Simulation summary

Crystal & Symmetry & System & Theory & Remark & Result & observed \\
\hline
A15 SnTa3 & - & - & r2SCAN+rVV10 & - & bulk modulus B_0 195 GPa & - \\
WHgO4 & No. 15 & - & HSE06 & - & cell volume per atom 14.0 Å^3/atom & volume 13.47 Å³/atom (295 K, diffraction) \\
MoZrN (001) & No. 129 & - & r²SCAN & on (001), next to N and Zr & r2SCAN activation energy for dissociation of adsorbed H2 0.77 eV; energy barrier for dissociating gaseous H2 on the surface (r²SCAN) 0.598 eV; adsorption energy ΔE_ads of H2 dissociated into neighboring fragments, calculated with r2SCAN 0.55 eV; E_TS(H2 dissociation, r²SCAN) 0.60 eV & - \\
Ni4Zr3Si4 & No. 71 & - & r²SCAN & - & cell volume per atom 14.2 Å^3/atom & - \\
Ti3GaN2 & No. 194 & dilute Ni dopant & PBEsol & - & enthalpy of solution of Ni substituting for Ga 0.54 eV; ΔH_sol(Ni on Ga site) at saturation 1.12 eV; change in supercell volume on replacing one gallium atom with nickel -2.1 Å³ & - \\
Ce2BaO4 & No. 62 & pH: 7 & a Pourbaix diagram (r2SCAN, with tabulated energies of ions and oxides) & - & Gibbs free energy relative to the stable Pourbaix phases at 1.23 V and pH 7 0.82 eV atom⁻¹; fraction of non-O, non-H atoms dissolved or released as gas at pH 7 and 1.23 V 33 %; volume ratio of oxygen-containing solid products to the parent phase at pH 7 and 1.23 V 0.7 & - \\
Y3Sb2Te & I4/mmm & - & r²SCAN & - & specific surface energy of the easiest face in its most favourable termination 0.43 J/m²; work function of the most stable termination of the lowest-energy surface 2.77 eV & - \\
HgCsBr3 & No. 15 & - & HSE06 & - & computed VBM–CBM gap 2.04 eV & HgCsBr3 (trigonal noncentrosymmetric, P32): band gap 3.0 eV (powder, UV-vis diffuse reflectance) \\
La2Pd3Cd & Pnma & (103) surface & r²SCAN & - & surface energy γ 1.09 J/m² & - \\
GaZn2AgSe4 & No. 121 & - & r2SCAN+rVV10 & - & bulk modulus B_0 65 GPa & - \\
Ga2Ag2Se3S & No. 5 & substitutional Cu on the Ga site & the study of a defect (r2SCAN, along one configuration coordinate) & - & FWHM of the defect emission band at room temperature 0.18 eV & - \\
Ba7CaO16 & No. 8 & - & PBEsol & - & cell volume per atom 15.8 Å^3/atom & - \\
GaY3S6 & No. 36 & - & r²SCAN & - & bulk modulus B_0 69 GPa & - \\
Sc2CaTe4 & No. 12 & - & r2SCAN+rVV10 & - & enthalpy of formation -1.56 eV atom⁻¹ & - \\
TaErC2 & No. 166 & - & r²SCAN & - & modulus of rigidity (G) 174 GPa; modulus of elasticity 416 GPa & - \\
CdBeGe2P4 & No. 82 & - & r2SCANh & - & cell volume per atom 19.8 Å^3/atom & - \\
Ni3Lu2Si & No. 194 & - & r²SCAN & - & average formation energy E_f for a vacancy set 1.59 eV & - \\
Al5W (10-11) & No. 182 & - & r²SCAN & - & workfunction 4.27 eV & - \\
Pd2Tb5Sb & No. 140 & - & r²SCAN & - & cell volume per atom 25.6 Å^3/atom & - \\
chalcopyrite SnMgAs2 & - & atoms: as cut & G₀W₀@r2SCAN & - & computed E_g (G0W0) 1.49 eV & - \\
InAu2Ge (001) & No. 59 & - & the study of adsorption in BEEF-vdW (on RPBE's structures) & - & BEEF-vdW ensemble uncertainty in the H adsorption energy 0.12 eV; standard deviation σ_BEEF of the binding energy of adsorbed CO 0.05 eV; BEEF-vdW ensemble spread of the difference between the H* and CO* binding energies 0.13 eV & - \\
CdCu2SiTe2S2 (001) & No. 42 & - & r²SCAN & may be polar & surface energy γ 0.70 J/m² & - \\
InBiO4 (010) & No. 65 & - & r2SCAN+rVV10 & - & semilocal EA 7.74 eV; semilocal ionisation potential IP = E_vac − E_V 7.83 eV & - \\
Sn3Ba (10-10) & No. 194 & - & r²SCAN & on (10−10), O next to Ba, H to Sn & r2SCAN activation energy for dissociation of adsorbed H2O 1.04 eV; energy barrier for dissociating gaseous H2O on the surface (r²SCAN) 0.45 eV; E_TS(H2O dissociation, r²SCAN) 0.45 eV & - \\